We ran DFT-r2SCAN on In$_{4}$GaAsSb$_{4}$ [Imm2] (at 3 gigapascals) and found that its atomic volume is 30.8 Å^3/atom.
When wolframite-type GaTaO$_{4}$ (uniaxial strain ε = -1% along [100]) is calculated with MACE-MPA-0 (machine-learned potential), the atomic volume is 11.0 Å^3/atom.
We ran DFT-r2SCAN on AgZnAlSe$_{3}$ [P1] and found that its atomic volume is 24.0 Å^3/atom.
When CuAg$_{4}$In$_{3}$ [P-6m2] is calculated with PET-OMat-S (machine-learned potential), the atomic volume is 20.5 Å^3/atom.
We ran DFT-HSE06 on YPtAuAg [I-4m2] (uniaxial strain ε = +0.5% along [001]) and found that its atomic volume is 18.8 Å^3/atom.
When Sr$_{3}$BiBr$_{3}$ [Pm-3m] is calculated with WC, the atomic volume is 37.5 Å^3/atom.
As measured, unstrained BaBiO3 (R-3) has a volume of 16.58 Å³/atom (diffraction). We ran DFT-r2SCAN on rhombohedral BaBiO3 [R-3] (+2.25% biaxial strain in the (11-20) plane) and found that its atomic volume is 16.9 Å^3/atom.
When GaAlP$_{2}$ [P2/m] is calculated with DFT-PBEsol, the atomic volume is 20.6 Å^3/atom.
When Ti$_{6}$HfNb$_{2}$In$_{3}$ [Cmmm] (+1.2% (001) biaxial strain) is calculated with PET-OMat-S (machine-learned potential), the atomic volume is 19.1 Å^3/atom.
When Ca$_{2}$N$_{2}$S [C2/c] is calculated with DFT-r2SCAN, the atomic volume is 17.4 Å^3/atom.
When RhIrCu4 [P4/mmm] is calculated with DFT-r2SCAN, the atomic volume is 12.4 Å^3/atom.
As measured, Ca2CdAs2 (Cmc21) has a volume of 25.44 Å³/atom (296 K, diffraction). We ran SevenNet-0 (machine-learned potential) on Ca$_{2}$CdAs$_{2}$ [Cmc2$_{1}$] and found that its atomic volume is 26.1 Å^3/atom.
We ran r2SCAN+D3(BJ)+SOC on Hg$_{2}$ZnSeTe$_{2}$ [Imm2] (uniaxial strain ε = -3.6% along [100]) and found that its atomic volume is 29.8 Å^3/atom.
When Cd6Te5Se [Cm] is calculated with bond-order (force field), the atomic volume is 32.9 Å^3/atom.
When Mg$_{2}$SeTe [P3m1] is calculated with optB88-vdW, the atomic volume is 30.8 Å^3/atom.
When Si$_{5}$C$_{3}$ [R3m] (uniaxial strain ε = +1% along [0001]) is calculated with HSE12s, the atomic volume is 12.3 Å^3/atom.
When Ga$_{4}$AlP$_{4}$Sb [Imm2] (-3% (001) biaxial strain) is calculated with DFT-HSE06, the atomic volume is 21.2 Å^3/atom.
We ran DFT-PBEsol on Nb$_{2}$PbC [P6$_{3}$/mmc] and found that its atomic volume is 16.1 Å^3/atom.
We ran DFT-r2SCAN on Y2Fe4Si3Ge [Amm2] and found that its atomic volume is 15.0 Å^3/atom.
When monoclinic ordered Pd2In0.5Ga0.5Al2 [C2/m, No. 12] is calculated with DFT-HSE06, the atomic volume is 16.7 Å^3/atom.
When CoWP2 [P63/mmc] is calculated with DFT (LDA), the atomic volume is 12.7 Å^3/atom.
We ran DFT-PBEsol on Cd2MgZnS2Se2 [Pm] and found that its atomic volume is 24.4 Å^3/atom.
Experimentally, CaMoO4 (I41/a) has a volume of 12.98 Å³/atom (diffraction). We ran DFT-PBEsol on CaMoO$_{4}$ [I4$_{1}$/amd] and found that its atomic volume is 14.8 Å^3/atom.
We ran r2SCAN+D3(BJ) on AuPS$_{2}$ [Cm] and found that its atomic volume is 21.6 Å^3/atom.
When Sn$_{4}$S$_{7}$Te [R3m] is calculated with DFT-r2SCAN, the atomic volume is 25.0 Å^3/atom.
We ran DFT-PBEsol on Pt2Te [P63/mmc] and found that its atomic volume is 19.2 Å^3/atom.
When InAsO$_{4}$ [I4$_{1}$/amd] is calculated with DFT (LDA), the atomic volume is 11.8 Å^3/atom.
When SnSiO$_{4}$ [Cmmm] (-1.5% (001) biaxial strain) is calculated with DFT (LDA), the atomic volume is 9.7 Å^3/atom.
We ran MACE-MPA-0 (machine-learned potential) on Zr$_{4}$Ta$_{4}$ZnAu$_{3}$ [I4mm] and found that its atomic volume is 19.2 Å^3/atom.
When CrRu [Pm-3m] is calculated with BLYP, the atomic volume is 13.9 Å^3/atom.
When Pb2AlNbO6 [Fm-3m] is calculated with DFT-PBEsol, the atomic volume is 12.0 Å^3/atom.
We ran AM05 on TaSiCSn [R3m] and found that its atomic volume is 16.9 Å^3/atom.